Calculations on CuPS3 [P-1, no. 2] with PBEsol yield a ρ of 2.959 g/cm3, an average nearest-neighbor distance of 2.076 Å, a lattice parameter a of 4.871 Å, a unit cell dimension b of 8.255 Å and a c lattice constant of 11.11 Å. Calculations on Co2Ru2NiAg [Amm2, no. 38] with PBEsol yield a ρ of 10.86 g/cm3, an average nearest-neighbor distance of 2.511 Å, a lattice parameter a of 3.590 Å, a unit cell dimension b of 3.705 Å, a c lattice constant of 11.19 Å and a ⟨d⟩ from the Ru site to its 12 NNs of 2.582 Å. Calculations on PbZnTe2 [Amm2, no. 38] with r2SCAN+rVV10 yield a ρ of 7.371 g/cm3, an average nearest-neighbor distance of 2.840 Å, a lattice parameter a of 4.030 Å, a unit cell dimension b of 4.042 Å, a c lattice constant of 14.60 Å and a ⟨d⟩ from the Zn site to its 5 NNs of 2.864 Å. Calculations on Mo2TiN [P6_3/mmc, no. 194] with PBEsol yield a ρ of 7.882 g/cm3, an average nearest-neighbor distance of 2.280 Å, a lattice parameter a of 2.991 Å and a ⟨d⟩ from the Ti site to its 12 NNs of 2.926 Å. With r²SCAN, we obtain for Ba2ScAuSe6 [Fm-3m, no. 225] a ρ of 5.906 g/cm3, an average nearest-neighbor distance of 2.789 Å, a lattice parameter a of 10.37 Å and a ⟨d⟩ from the Se site to its 2 NNs of 2.591 Å. Calculations on CdHg2Te3 [F222] with r²SCAN yield a ρ of 8.831 g/cm3 and an average nearest-neighbor distance of 2.987 Å. With HSE06, we obtain for Cu2MgGeSe4 [I-4] a ρ of 4.899 g/cm3, an average nearest-neighbor distance of 2.423 Å, a lattice parameter a of 5.675 Å, a c lattice constant of 11.36 Å and a ⟨d⟩ from the Mg site to its 4 NNs of 2.557 Å. Calculations on CaLaCu2Si4 [Amm2, no. 38] with r²SCAN yield a ρ of 4.781 g/cm3, an average nearest-neighbor distance of 2.564 Å, a lattice parameter a of 4.016 Å, a unit cell dimension b of 4.212 Å, a c lattice constant of 17.18 Å and a ⟨d⟩ from the Cu site to its 5 NNs of 2.413 Å. With r²SCAN, we obtain for Y3AlTe6 [R-3, no. 148] a ρ of 5.362 g/cm3, an average nearest-neighbor distance of 2.909 Å, a lattice parameter a of 7.494 Å, a c lattice constant of 20.23 Å and a mean first-shell distance ⟨R⟩ for the Y site of 3.132 Å. Calculations on Ti3Pd4Si4 [Immm, no. 71] with r²SCAN yield a ρ of 6.872 g/cm3, an average nearest-neighbor distance of 2.451 Å, a lattice parameter a of 3.854 Å, a unit cell dimension b of 6.752 Å, a c lattice constant of 12.66 Å and a mean first-shell distance ⟨R⟩ for the Ti site of 2.846 Å. Calculations on Fe2Sn [P-3m1] with r²SCAN yield a ρ of 8.495 g/cm3, an average nearest-neighbor distance of 2.595 Å, a lattice parameter a of 4.260 Å, a c lattice constant of 2.865 Å and a ⟨d⟩ from the Sn site to its 14 NNs of 2.861 Å. Calculations on CuNiAgIn [Pmm2, no. 25] with PBEsol yield a ρ of 9.863 g/cm3, an average nearest-neighbor distance of 2.641 Å, a lattice parameter a of 4.408 Å, a unit cell dimension b of 5.771 Å, a c lattice constant of 4.565 Å and a ⟨d⟩ from the Ni site to its 12 NNs of 2.738 Å. Calculations on CaCu2AsSb [P3m1, no. 156] with PBEsol yield a ρ of 5.863 g/cm3, an average nearest-neighbor distance of 2.508 Å, a lattice parameter a of 3.976 Å, a c lattice constant of 7.527 Å and a mean first-shell distance ⟨R⟩ for the Cu site of 2.563 Å. Calculations on NaAg3HfTe4 [P-43m, no. 215] (+2.4% axial strain in the [001] direction) with HSE06 yield a ρ of 5.728 g/cm3, an average nearest-neighbor distance of 2.805 Å, a shortest Te–X distance (X in the first shell) of 2.725 Å, a longest Te–neighbour distance in the first coordination sphere of 3.075 Å and a mean ε_trans of -0.790 %. With r²SCAN, we obtain for AgHg2InSe4 [P1, no. 1] a ρ of 6.752 g/cm3, an average nearest-neighbor distance of 2.619 Å, a lattice parameter a of 7.483 Å, a unit cell dimension b of 7.501 Å and a c lattice constant of 8.710 Å. With r²SCAN, we obtain for V3Re2Al [P4/mmm, no. 123] a ρ of 10.92 g/cm3, an average nearest-neighbor distance of 2.604 Å, a lattice parameter a of 3.058 Å, a c lattice constant of 8.983 Å and a ⟨d⟩ from the Re site to its 14 NNs of 2.793 Å. Calculations on CrZn3Se4 [P-43m, no. 215] (ferromagnetic (110) planes stacked antiferromagnetically) with PBEsol yield a ρ of 5.238 g/cm3 and an average nearest-neighbor distance of 2.477 Å. Calculations on Fe3Au5 [P2/m, no. 10] with PBEsol (remark: not the ground state) yield a ρ of 15.58 g/cm3, an average nearest-neighbor distance of 2.665 Å, a lattice parameter a of 5.400 Å, a unit cell dimension b of 4.307 Å, a c lattice constant of 10.89 Å and a cell angle beta (conventional cell) of 104.1 °. Calculations on Nb3Ir4Ge4 [Immm, no. 71] with r²SCAN yield a ρ of 12.68 g/cm3, an average nearest-neighbor distance of 2.494 Å, a lattice parameter a of 3.954 Å, a unit cell dimension b of 6.879 Å, a c lattice constant of 12.89 Å and a ⟨d⟩ from the Ir site to its 10 NNs of 2.719 Å. Calculations on SnPb2STe2 [C2/m, no. 12] (C2/m site ordering) with HSE06 yield a ρ of 7.301 g/cm3, an average nearest-neighbor distance of 3.045 Å, a lattice parameter a of 7.721 Å, a unit cell dimension b of 13.32 Å, a c lattice constant of 7.719 Å and a cell angle beta (conventional cell) of 109.9 °. With PBEsol, we obtain for Ba8Te3SeH8 [C2/m, no. 12] a ρ of 5.208 g/cm3, an average nearest-neighbor distance of 2.797 Å, a lattice parameter a of 12.12 Å, a unit cell dimension b of 12.13 Å, a c lattice constant of 7.440 Å and a cell angle beta (conventional cell) of 113.9 °. With r²SCAN, we obtain for Hf3CoO [Cmcm] a ρ of 13.23 g/cm3, an average nearest-neighbor distance of 2.345 Å, a lattice parameter a of 3.262 Å, a unit cell dimension b of 10.89 Å, a c lattice constant of 8.626 Å and a ⟨d⟩ from the Co site to its 6 NNs of 2.578 Å. With r2SCAN+rVV10, we obtain for C6H8Cl2N2Pt [P2/c] a ρ of 2.923 g/cm3, an average nearest-neighbor distance of 1.278 Å, a lattice parameter a of 6.894 Å, a unit cell dimension b of 10.40 Å, a c lattice constant of 6.582 Å and a cell angle beta (conventional cell) of 115.7 °. In experiments on it, a = 7.087, b = 10.446, c = 6.692 Å (single crystal, 296 K, single-crystal X-ray diffraction, on the paper's own axes). Calculations on Sc3Au5 [P4/mmm, no. 123] with r²SCAN yield a ρ of 12.46 g/cm3, an average nearest-neighbor distance of 2.872 Å, a lattice parameter a of 3.525 Å, a c lattice constant of 12.01 Å and a mean first-shell distance ⟨R⟩ for the Sc site of 3.060 Å.